C10H10N2O6 (P21/c): calculated and measured properties

Volume: calculated: r2SCAN+rVV10 8.75 Å³/atom | expt.: 10.02 Å³/atom (293 K, diffraction)